{"compound": "Co₅InAl₄ (1 1 0) surface", "space_group": "No. 123", "system": "slab thickness = 8.0 Å", "method": "DFT (LDA)", "workfunction [eV]": 4.93}
{"compound": "SbSe₂", "space_group": "No. 166", "system": "two-dimensional crystal, 1 monolayer", "method": "HSE06+D3(BJ)", "workfunction [eV]": 5.43}
{"compound": "TaCu₂ (112̄0) surface", "space_group": "No. 191", "system": "slab thickness = 10.5 Å", "method": "vdW-DF3-opt1", "workfunction [eV]": 5.22}
{"compound": "MgY₂Ag", "system": "(110)-cut slab, roughly 10 Å in thickness, outermost Ag sites occupied by Cd", "method": "hybrid DFT (HSE06)", "workfunction [eV]": 3.78}
{"compound": "La₃BiSe₂ (101̄0) surface", "space_group": "No. 164", "system": "slab thickness = 7.6 Å", "method": "DFT (LDA)", "workfunction [eV]": 3.29}
{"compound": "TaWS₂Se₂", "system": "Sb atom occupying a Se lattice site (Sb_Se) (next to 1 Ta and 2 W) in a sheet, 1 of 12 replaced", "method": "DFT (LDA)", "remark": "doubtful", "workfunction [eV]": 5.87}
{"compound": "FePt₂ (0 0 1) surface", "space_group": "No. 139", "system": "slab thickness = 5.7 Å", "method": "DFT (PBEsol)", "workfunction [eV]": 5.31}
{"compound": "NbW₄Mo (1 0 0) surface", "space_group": "No. 12", "system": "slab thickness = 15.5 Å", "method": "SG4", "workfunction [eV]": 4.21}
{"compound": "RhAuCuZn (1 1 0) surface", "space_group": "No. 216", "system": "slab thickness = 6.4 Å", "method": "DFT (r2SCAN)", "workfunction [eV]": 4.86}
{"compound": "YbGa2Al2", "space_group": "I4/mmm", "system": "(100) surface, 4.1 Å film", "method": "hybrid DFT (HSE06)", "workfunction [eV]": 4.13}
{"compound": "IrCu (1 0 1) surface", "space_group": "No. 129", "system": "slab thickness = 10.1 Å", "method": "hybrid DFT (HSE06)", "workfunction [eV]": 4.89}
{"compound": "Sc₄C₂F₃", "system": "P atom occupying a C lattice site (P_C) in a sheet, 1 of 8 replaced", "method": "r²SCAN-L", "remark": "doubtful", "workfunction [eV]": 3.58}
{"compound": "LaRhGe (112̄0) surface", "space_group": "No. 194", "system": "slab thickness = 4.2 Å", "method": "hybrid DFT (HSE06)", "workfunction [eV]": 3.79}
{"compound": "ZrRhGa (101̄0) surface", "space_group": "No. 189", "system": "slab thickness = 18.7 Å", "method": "HSE12s", "workfunction [eV]": 4.02}
{"compound": "CaPd2Au4", "space_group": "I4/mmm", "system": "(101) surface, 12.7 Å film", "method": "rev-vdW-DF2", "workfunction [eV]": 5.22}
{"compound": "Zn₂Cr₃O₈ (1 0 0) surface", "space_group": "No. 12", "system": "slab thickness = 9.5 Å", "method": "DFT (PBEsol)", "workfunction [eV]": 5.30}
{"compound": "Co", "space_group": "P6/mmm", "system": "(0001) surface, 8.0 Å film", "method": "HISS", "remark": "doubtful: the cells may be in different spin or electronic states, so their differences needn't come from the stated change", "workfunction [eV]": 4.18, "experimental value": "Co (hcp, P63/mmc): work function = 5.1 eV ((0001) face, 300 K, photoemission)"}
{"compound": "La₄YIn₅ (1 1 0) surface", "space_group": "No. 123", "system": "slab thickness = 5.4 Å", "method": "optB88-vdW", "workfunction [eV]": 3.17}
{"compound": "PdSnSe₂ (112̄0) surface", "space_group": "No. 166", "system": "slab thickness = 7.9 Å", "method": "DFT (PBEsol)", "workfunction [eV]": 4.54}
{"compound": "Ta₂InSe₂S₂ (1 0 0) surface", "space_group": "No. 44", "system": "slab thickness = 8.5 Å", "method": "DFT (r2SCAN)", "workfunction [eV]": 4.14}
{"compound": "Y₂Pt₂In₃ (0 0 1) surface", "space_group": "No. 12", "system": "slab thickness = 6.8 Å", "method": "DFT (r2SCAN)", "workfunction [eV]": 4.12}
{"compound": "Zr₂PdAl (1 1 0) surface", "space_group": "No. 123", "system": "slab thickness = 6.4 Å", "method": "DFT (LDA)", "workfunction [eV]": 3.69}
{"compound": "HfNi₂As₂ (112̄0) surface", "space_group": "No. 164", "system": "slab thickness = 3.9 Å", "method": "vdW-DF-C09", "workfunction [eV]": 4.63}
{"compound": "TiTa₅W₆ (0 0 1) surface", "space_group": "No. 71", "system": "slab thickness = 20.3 Å", "method": "hybrid DFT (HSE06)", "workfunction [eV]": 5.02}
{"compound": "Au₄InGa₂ (101̄1) surface", "space_group": "No. 166", "system": "slab thickness = 7.3 Å", "method": "hybrid DFT (HSE06)", "workfunction [eV]": 4.55}
{"compound": "Fe₃Ge (1 1 0) surface", "space_group": "No. 225", "system": "slab thickness = 6.0 Å", "method": "hybrid DFT (HSE06)", "workfunction [eV]": 4.48}
{"compound": "CoPt2Ni3", "space_group": "Cm", "system": "(010) surface, 5.3 Å film", "method": "r²SCAN+rVV10", "remark": "doubtful: the cells may differ in a second way, such as a distortion that only some of them made, so their differences needn't come from the stated change", "workfunction [eV]": 4.87}
{"compound": "Y₂Pd₂In (1 0 0) surface", "space_group": "No. 127", "system": "slab thickness = 3.8 Å", "method": "DFT (PBEsol)", "workfunction [eV]": 3.19}
{"compound": "Cr₃Al₄ (1 0 0) surface", "space_group": "No. 139", "system": "slab thickness = 7.5 Å", "method": "DFT (r2SCAN)", "remark": "doubtful", "workfunction [eV]": 4.01}
{"compound": "ZrRh3Zn2", "space_group": "P-3m1", "system": "(10-10) surface, 7.5 Å film", "method": "DFT (r2SCAN)", "workfunction [eV]": 3.96}
{"compound": "Mg₂Y₃Au₂AgIn (1 1 0) surface", "space_group": "No. 38", "system": "slab thickness = 3.8 Å", "method": "DFT (r2SCAN)", "workfunction [eV]": 3.24}
{"compound": "Nb₂Si (1 0 1) surface", "space_group": "No. 140", "system": "slab thickness = 5.9 Å", "method": "TASK", "workfunction [eV]": 3.29}